Simulation summary

At the PBEsol level, B2Al5P7 (space group No. 160) (at 8 GPa) shows a computed smallest direct gap of 1.301 eV. Measurements on unstrained MgWO4 (wolframite, monoclinic, P2/c) find a band gap of 4.06 eV. According to SCAN, huanzalaite (MgWO4) (-0.5% uniaxial strain parallel to [010]) has a computed smallest direct gap of 3.836 eV. According to HSE06, TeO3 (space group R-3c) (-1.6% uniaxial strain along [0001]) has a computed smallest direct gap of 3.111 eV, a hole mass (harmonic mean over directions) of 3.567 m_e, an energy relative to the unstrained cell of 2.081 meV/atom and a uniaxial stress, positive in tension of -3.515 GPa. At the HSE06+D3 level, BiNS2Cl6 (space group No. 71) shows a computed smallest direct gap of 1.706 eV. In experiments on unstrained ZnTiO3 (R-3), the band gap is 3.06 eV. At the HSE06 level, LiNbO3-type ZnTiO3 (space group No. 161) (+2.25% shear, axes [0001] and [1-100]) shows a computed smallest direct gap of 4.604 eV, an energy relative to the unstrained cell of 1.179 meV/atom and a shear stress of 1.538 GPa. According to HSE06, MgCd2SnO4 (space group No. 44) has a computed smallest direct gap of 2.135 eV. According to HSE06, MgSc2GeN4 (space group No. 121) (-1.5% uniaxial strain parallel to [100]) has a computed smallest direct gap of 4.373 eV, an energy relative to the unstrained cell of 0.851 meV/atom and a uniaxial stress, positive in tension of -1.298 GPa. According to r2SCAN, ZnScAlTe4 (space group No. 82) has a computed smallest direct gap of 2.046 eV. According to HSE06, MgSn3C4N8 (space group No. 166) has a computed smallest direct gap of 2.744 eV, a hole mass (harmonic mean over directions) of 0.535 m_e, a shear modulus (Hill average) of 25.65 GPa, a Young's modulus (Hill average) of 68.55 GPa, an elastic constant C11 of 90.86 GPa and an elastic constant C12 of 39.96 GPa. At the PBEsol level, Hg2Be5S7 (space group No. 119) shows a computed smallest direct gap of 0.948 eV. At the HSE06 level, HfSnW2O10 (space group Cm) shows a computed smallest direct gap of 1.681 eV. As measured, GeBiSbTe4 (trigonal, R-3m) has a band gap of 0.2 eV. According to AK13, GeBiSbTe4 (space group Cm) has a computed smallest direct gap of 0.413 eV.